First-principles data

| compound | space group | method | remark | mean atomic volume [Å³ per atom] | experimental value |
|---|---|---|---|---|---|
| Pt2Ni3Al5 | P4/mmm | r2SCAN | - | 13 | - |
| TlHgInBrCl5 | P1 | LDA | doubtful: it relaxed to a cell whose proportions differ from the given one's by over 8% | 28 | - |
| WRu2Ga | P4/mmm | PBEsol | - | 14 | - |
| Ba2Fe2OSe2F2 | I4/mmm | CHGNet 0.3.0 (machine-learned potential) | - | 20 | volume 19.08 Å³/atom (293 K, diffraction) |
| SnHg3Se4 | Pmn2_1 | SevenNet-0 (machine-learned potential) | - | 32 | - |
| TiRu3Al2 | P4/mmm | SevenNet-l3i5 (machine-learned potential) | - | 14 | - |
| MnPbTeO6 | P312 | r2SCAN | not the ground state | 14 | - |
| ZrPbO4 | I4_1md | HSE06 | - | 13 | - |
| HfNi7As2 | I4/mmm | PBEsol | - | 13 | - |
| Al2GeTe | I-42d | HSE06 | - | 27 | - |
| ilmenite-type SnTiO3 | - | optPBE-vdW | - | 16 | - |
| La8P8Se7S | Pm | PBEsol | - | 24 | - |
| LiNbSO | C2/m | PBEsol | - | 13 | - |
| Ba6As4BiSb | P31m | BEEF-vdW | - | 40 | - |
| InAl2As3 | Cm | PBEsol | - | 24 | - |
| Pt5Ag4 | I4/mmm | r2SCAN | - | 16 | - |
| Ni5AlSeS | Cmcm | rev-vdW-DF2 | - | 14 | - |
| PtCoNi2B4 | Pm | MACE-MPA-0 (machine-learned potential) | - | 9 | - |
| NbV4W5 | P4/mmm | PBEsol | - | 15 | - |
| SrMg6In2 | P4/mmm | HSE06 | - | 26 | - |
| La4BiAs2Te | P-1 | PBEsol | - | 31 | - |
| AgNi2GaF8 | Cmmm | HSE06 | - | 12 | - |
| Mo6NiGa | Pm-3 | BEEF-vdW | - | 15 | - |
| Ti2Al | Pnma | PET-OMat-S (machine-learned potential) | - | 17 | - |